formula, space group, system, method, remark, result, expt.
monoclinic GeSi₂N₄, P2₁/m, "+1.6% (001) biaxial strain, out-of-plane dimension fixed", PBE, -, average electron effective mass 0.40 m_e, -
tetragonal Ge₃C, P4̄m2, -, MS2, -, mean atomic volume 16.9 Å³/atom, -
Ni2GeSi, Pmm2, -, PBE, -, electronic density of states near the Fermi level (within about 0.2 eV) 0.309 states/eV per atom; average band velocity magnitude at E_F 5.878 10⁵ m/s, -
hexagonal LiBaAs, P6̄m2, under biaxial strain of -2.4% in the (0001) plane, PBEsol, -, energy difference ΔE with respect to the unstrained lattice 9.509 meV atom⁻¹; mean in-plane stress (negative in compression) -2.490 GPa, -
monoclinic Cr₂Cl₅, C2/c, -, LDA, doubtful: the gap is so narrow that the bands may be inverted, average electron effective mass 1.29 m_e, -
Ge₂MoCrTe₆, -, "two-dimensional crystal, +2% in-plane uniaxial strain perpendicular to the shortest lattice vector", rVV10, -, electron affinity χ 4.92 eV, -
1T-VSe₂, P3̄m1, -, PBE, doubtful: it includes the strain energy of another functional's geometry, ΔE_f -0.69 eV per atom, -
wurtzite SiGe, P63mc, +2% biaxial strain in the (0001) plane, GFN1-xTB (tight binding), without LO-TO splitting, highest phonon wavenumber at q = 0 (without LO–TO splitting) 321 cm⁻¹, "Si0.5Ge0.5 (diamond-type random alloy, Fd-3m): highest zone-centre phonon = 490 cm⁻¹ (film, 300 K, Raman scattering)"
cubic SiGe₇, P4̄3m, -, PBEsol, without LO-TO splitting, highest phonon wavenumber at q = 0 (without LO–TO splitting) 381 cm⁻¹, -
rhombohedral SnSi₄CGe₄, R3m, -, PBE, -, ΔE_f 0.32 eV per atom, -
tetragonal Bi₂FeAlO₆, P4/mmm, 6 GPa, HSE06, doubtful, maximum site-projected spin moment 0.847 μ_B, -
orthorhombic NaLaZr₂O₆, Imm2, -1% strain applied along the [010] axis, PBEsol, -, energy difference ΔE with respect to the unstrained lattice 1.115 meV atom⁻¹; applied uniaxial stress (σ > 0 for tension) -2.460 GPa, -
monoclinic Ti₄MoN₅, C2/m, under biaxial strain of -1% in the (001) plane, PBEsol, -, electronic density of states near the Fermi level (within about 0.2 eV) 0.370 states/eV per atom; energy difference ΔE with respect to the unstrained lattice 3.634 meV atom⁻¹; mean in-plane stress (negative in compression) -6.302 GPa, -
gudmundite (FeSbS), -, -, optB88-vdW, -, mean atomic volume 17.3 Å³/atom, volume = 16.59 Å³/atom (diffraction)
CdSn₅O₆, -, "two-dimensional crystal, with the lattice vectors of MgSn₅O₆", PBEsol, -, calculated band gap E_g 1.52 eV, -
cubic NiPt₂, Fm3̄m, -, PBE, -, C44 39.09 GPa; maximum site-projected spin moment 0.889 μ_B, -
Na4CuPdF8, P-1, -, MACE-MPA-0 (machine-learned potential), -, mean atomic volume 13.8 Å³/atom, -
SnO, -, "sheet, +4% uniaxial strain in its plane, at right angles to a shortest lattice vector, other dimensions held", rSCAN, doubtful: it relaxed to a cell whose proportions differ from the given one's by over 8%, average electron effective mass 0.55 m_e, -
ilmenite-type ZnTiO3, R-3, -, PBEsol, without LO-TO splitting, highest phonon wavenumber at q = 0 (without LO–TO splitting) 691 cm⁻¹, -
monoclinic In₄GaP₄As, Cm, "+2% (001) biaxial strain, out-of-plane dimension fixed", PBEsol, -, energy difference ΔE with respect to the unstrained lattice 8.728 meV atom⁻¹; mean in-plane stress (negative in compression) 2.758 GPa, -
orthorhombic AuAg₂In₃, Amm2, -, PBE+D3(BJ), -, mean atomic volume 20.4 Å³/atom, -
tetragonal Hf₂Ag, I4/mmm, 3 GPa, MACE-MPA-0 (machine-learned potential), -, mean atomic volume 20.1 Å³/atom, -
HfPt₂SSe₅, -, "two-dimensional crystal, uniaxial strain ε_xx = +2%, x ∥ shortest lattice vector", PBE, -, "energy difference ΔE with respect to the unstrained lattice 3.246 meV atom⁻¹; in-plane uniaxial stress (+ tensile, − compressive) 1.419 N/m", -
TlGa2AlP4, Pm, -, LDA, doubtful: it includes the strain energy of another functional's geometry, ΔE_f -0.26 eV per atom, -